Computed values

At the DFT (PBEsol) level, neutral V(Pt) (site 2 of 4) in YPt₉Ga₂ [P4/mmm, tetragonal] (vs. pure elements, 24 atoms/cell) shows an E_f of 1.3 eV.
At the HSE06 hybrid DFT level, the BaMgAl₂Si (0 1 0) surface [Imm2, orthorhombic] (slab thickness = 9.2 Å) shows a calculated electronic band gap of 0.0 eV.
At the r2SCAN meta-GGA level, Ti(V) (site 3 of 3) in VWN₂ [P3m1, trigonal] (1/12 substitution) shows a ΔE_sub of -1.3 eV.
At the HSE06 hybrid DFT level, HfZr₂ [P6/mmm, hexagonal] shows a density of states within about 0.2 eV of the Fermi energy of 0.528 states/eV per atom and an average Fermi velocity of 4.116 10⁵ m/s.
At the DFT (PBEsol) level, the MgSc₄Ag (1 1 0) surface [P4/mmm, tetragonal] (slab thickness = 9.2 Å) shows a surface energy γ of 1.1 J/m².
According to HISS, CdZn3Se3Te [P3m1] has an effective mass of electrons of 0.13 m_e.
At the r2SCAN+SOC level, the MgZn2-type CaCd₂ (101̄0) surface (slab thickness = 5.1 Å) (remark: doubtful) shows a density of states within about 0.2 eV of the Fermi energy of 0.691 states/eV per atom.
At the HSE06 hybrid DFT level, ordered Sr₀.₅Ca₀.₅ZrO₃ [Pmn2₁, orthorhombic] shows a median of the optical transition energies of 10.14 eV.
According to HSE06 hybrid DFT, BaMgPH [P4/nmm, tetragonal] has a mean atomic volume of 22 Å3/atom.
According to PBEsol+D3(BJ), a sheet of Ga2TeSe [C2/m] (1 layer) has an E_vac − E_VBM of 5.3 eV.
At the PET-MAD-S 1.6 (machine-learned potential) level, Ag₅Cu₄ [R3, rhombohedral] shows a modulus of rigidity (Hill average) of 40.12 GPa, a Hill Young's modulus E_H of 107.1 GPa, a C11 of 173.9 GPa, a C12 of 82.62 GPa, a C13 of 69.84 GPa and a C33 of 177.9 GPa.
According to r2SCAN meta-GGA, neutral V(Sn) (site 3 of 3) in Sr₂Pt₃AgSn₄ [P4̄m2, tetragonal] (vs. pure elements, 30 atoms/cell) has an E_f of 1.5 eV.
According to HSE06 hybrid DFT, the (001) surface of wolframite-type GaTaO4 [P2/c] (5.0 Å film) has a calculated electronic band gap of 4.6 eV. In experiments on bulk GaTaO4 (P2/c), the band gap is 4.61 eV (powder, diffuse reflectance).
According to r2SCAN+SOC, YZnGa3 [I4mm] has a ΔE_f of -0.5 eV/atom.
According to r2SCAN+rVV10, the MgMnBi₂S₄Br₂ (1 1 0) surface [C2/m, monoclinic] (slab thickness = 11.1 Å) (remark: not the ground state) has a net magnetic moment μ of 0.5 μ_B/atom.
At the DFT (PBEsol) level, MnFe₅Ni₄ [Pmmm, orthorhombic] (remark: doubtful) shows an a of 2.460 Å, a unit cell dimension b of 3.529 Å, a lattice parameter c of 12.30 Å, a theoretical density of 8.848 g/cm^3, an average nearest-neighbor distance of 2.452 Å and a mean nearest-neighbour (NN) distance of iron for a coordination number of 12 of 2.472 Å.
At the DFT (PBEsol) level, P(C) (site 1 of 3) in Nb₆C₃N [R3, rhombohedral] (1/12 substitution) shows a ΔE_sub of 1.0 eV.
According to DFT (PBEsol), As(Sn) in Y₂ZnSn [P1̄, triclinic] (1/8 substitution) has a density of states within about 0.4 eV of the Fermi energy of 0.929 states/eV per atom.
At the r2SCAN meta-GGA level, Sb(In) (next to 2 P and 2 Te) in AgIn₃P₂Te₂ [P4̄m2, tetragonal] (1/12 substitution) shows a ΔE_sub of 2.1 eV.
According to HSE06 hybrid DFT, the EuAu₂Ge₂ (1 0 0) surface [I4/mmm, tetragonal] (slab thickness = 4.4 Å) has a workfunction of 4.2 eV.
According to DFT (PBEsol), the Pd₂Au₂Al (1 0 1) surface [I4/mmm, tetragonal] (slab thickness = 8.6 Å) has a calculated electronic band gap of 0.0 eV.
At the HSE06 hybrid DFT level, Zn(Al) in Fe₄AlSi₃ [P4/mmm, tetragonal] (1/4 substitution) shows a density of states within about 0.4 eV of the Fermi energy of 0.183 states/eV per atom.
At the HSE06 hybrid DFT level, TiNb₃Mo₄ [Pmmm, orthorhombic] shows a density of states within about 0.4 eV of the Fermi energy of 0.790 states/eV per atom.
According to MS1, neutral V(As) in LaPtAs [P6₃/mmc, hexagonal] (simulation box of 36 atoms) has a density of states within about 0.4 eV of the Fermi energy of 0.341 states/eV per atom.